Simulation summary

Compound & Space group & Case & Functional & Remark & Result & observed \\
\hline
ThTeBr2 & Cmc21 & - & r2SCAN+rVV10 & - & density ρ 6.63 g cm⁻³; decomposition energy (negative if stable) 41 meV atom⁻¹; E$_{coh}$ 4.68 eV atom⁻¹ & - \\
NiAs-type NiBi & - & - & PBE & - & net magnetic moment μ 0.00 μB/atom & - \\
KCuZrSe$_{3}$ & Cmcm & - & HSE06 & - & theoretical bandgap 0.98 eV & band gap = 0.9 eV (powder, diffuse reflectance) \\
ScOCl & Pmmn & - & r2SCAN+rVV10 & - & E$_{ST}$(h⁺) 0.59 eV; single-particle level of the hole polaron measured from the VBM 1.61 eV & - \\
LiBa$_{2}$P & P6$_{3}$/mmc & - & r²SCAN & - & density ρ 3.50 g cm⁻³; decomposition energy (negative if stable) 48 meV atom⁻¹; E$_{coh}$ 3.04 eV atom⁻¹; density of states at the Fermi level 0.43 per eV per atom & - \\
Fe$_{5}$AlSi$_{4}$ (010) & Cmmm & - & RPBE & - & H adsorption energy minus CH$_{3}$ adsorption energy (RPBE) -1.17 eV & - \\
Si: the Si(001) surface with 3 Al and 1 O added, structure 6b50e9 & - & - & r²SCAN & - & energy difference ΔE with respect to the starting configuration -1.21 eV & - \\
V3B5As & P-3m1 & (0001) surface & r²SCAN & - & surface energy γ 0.04 J/m2 & - \\
TiTcGe (11-21) & P-62m & - & RPBE & - & DFT-RPBE adsorption energy E$_{ads}$ of N -1.40 eV & - \\
La$_{2}$MgGe$_{2}$ (100) & P4/mbm & - & r²SCAN & - & surface energy γ 1.07 J/m2 & - \\
LaBiO$_{2}$Te & I4mm & - & r2SCAN+D4 & - & density ρ 8.00 g cm⁻³; decomposition energy (negative if stable) 40 meV atom⁻¹ & - \\
zinc-doped GaSb containing 45 mol% GaAs, with a dopant concentration of 10^20 cm⁻³, after growth in 10^−1 bar of hydrogen at 700 °C and anion share 0.5 followed by annealing at 450 °C & - & - & HSE (33% exact exchange) defect energies in mass action & in holes, at the solubility limit & base-10 logarithm of the doping limit per cm³ 20.26 & - \\
2H-SiC (21-30) & - & - & r2SCAN+rVV10 & - & surface energy γ 3.07 J/m2 & SiC (phase not stated): mean surface energy = 2.8 J/m² (ceramic) \\
α-AgGaO$_{2}$ & R-3m & - & r2SCAN+rVV10 & - & density ρ 7.35 g cm⁻³; decomposition energy (negative if stable) -67 meV atom⁻¹; E$_{coh}$ 4.44 eV atom⁻¹ & - \\
W$_{7}$Mo$_{2}$Ge & R-3m & - & r²SCAN & - & density ρ 16.45 g cm⁻³; decomposition energy (negative if stable) 84 meV atom⁻¹; E$_{coh}$ 7.05 eV atom⁻¹; density of states at the Fermi level 0.38 per eV per atom & - \\
LaSb$_{2}$ & I4/mmm & - & r2SCAN+rVV10 & - & ΔH$_{f}$ -0.84 eV atom⁻¹ & LaSb2 (Cmce): formation enthalpy = -276 kJ/mol, or -0.954 eV/atom (300 K, direct-reaction isoperibol calorimetry) \\
CaZn2 & Imma & (011) surface & PET-MAD (on structures that it relaxed, not DFT) & - & dissociative adsorption barrier of gas-phase NH$_{3}$ (MLIP, on MLIP-relaxed structures) 0.31 eV; NH$_{3}$ dissociation barrier from the adsorbed state, with energies and relaxed structures from a machine-learned interatomic potential 1.12 eV & - \\
CsAu(IO$_{3}$)$_{4}$ & I-4 & - & r²SCAN & - & net magnetic moment μ 0.00 μB/atom & - \\
Na$_{3}$BiS$_{4}$ & P6$_{3}$/mmc & - & r2SCAN+rVV10 & - & volume 22.3 Å³ per atom & - \\
InZrF7 & P42nm & - & r²SCAN & - & net magnetic moment μ 0.00 μB/atom & - \\
aluminum-doped germanium grown at 700 °C with a dopant concentration of 10^20.02 cm⁻³ & - & - & HSE (25% exact exchange in Si, 33% in Ge) defect energies with mass action & an upper limit & log10 of the compensating charge concentration in cm⁻³ 12 & - \\
NiGaSi (111) & F-43m & no spin & r²SCAN & - & surface energy γ 1.38 J/m2 & - \\
Hf$_{2}$NS$_{2}$ (0001) & R-3m & - & r²SCAN & - & electron work function 5.61 eV & - \\
B2 CsCl & - & - & r2SCAN+rVV10 & - & density ρ 4.10 g cm⁻³; decomposition energy (negative if stable) -361 meV atom⁻¹; E$_{coh}$ 3.39 eV atom⁻¹ & density = 3.97 g/cm³ (288 to 298 K), cohesive energy = 3.23 eV per atom \\